Calculated properties

With HISS, we obtain for ZnSnSb2 in I-42d (-3% uniaxial strain along [110]) a calculated band gap E_g of 0.72 eV. Experiment gives unstrained ZnSnSb2 (I-42d) a band gap of 0.4 eV.
With DD-PBE0+SOC, we obtain for CaBiSe3 in C2/m (with the lattice vectors of BaBiSe3) a calculated band gap E_g of 1.16 eV.
Calculations on La2ScZrP4 in P2/m (on the lattice of Y2ScZrP4) with revTPSS yield a calculated band gap E_g of 0.00 eV.
Calculations on Ga2InAsS3 in Cm with TPSSh yield a calculated band gap E_g of 1.41 eV.
With PBEsol+DMFT, we obtain for CaRhAl4Si2 in P4/mmm a calculated band gap E_g of 0.00 eV.
Calculations on ordered Na0.5Li1.5Se in P-4m2 with r²SCAN yield a calculated band gap E_g of 3.57 eV.
Calculations on Zr4NiSi in I422 with HSE yield a calculated band gap E_g of 0.00 eV.
With LDA+SOC, we obtain for MoPtSe4 in P-6m2 a calculated band gap E_g of 0.00 eV.